| Formula | Space group | Case | Functional | Remark | Result | expt. |
|---|---|---|---|---|---|---|
| tetragonal Cu1 Ga4 In1 S8 | P-42m, #111 | - | PET-OMAD-S (machine-learned potential) | - | bulk modulus 46 GPa | - |
| orthorhombic Hf1 Pd5 | Cmmm, #65 | - | DFT (PBEsol) | - | volume 15.2 Å³/atom | - |
| NbMo2CrO6 | R3 | - | DFT (PBEsol) | doubtful | formation energy -1.92 eV/atom | - |
| Rh3P3I5F | P31m | - | DFT-LDA | - | formation energy -0.75 eV/atom | - |
| trigonal Ag2 Ga2 La1 Sr1 | P-3m1, #164 | -1.2% uniaxial strain along [11-20] | MS-B86bl | - | density of states within about 0.2 eV of the Fermi level 0.847 states/eV per atom; energy relative to the unstrained cell 2.757 meV/atom; uniaxial stress, positive in tension -1.380 GPa | - |
| cubic Ba2 Er1 O6 P1 | Fm-3m, #225 | - | r2SCAN meta-GGA | - | volume 12.8 Å³/atom | - |
| tetragonal Al1 Mo1 V4 | P4/mmm, #123 | at 2 GPa | HSE06 hybrid DFT | - | volume 13.6 Å³/atom | - |
| hexagonal calcium selenide (CaSe) | P6₃/mmc, #194 | - | HSE06 hybrid DFT | - | calculated band gap 3.43 eV | CaSe (Fm-3m): band gap = 3.85 eV |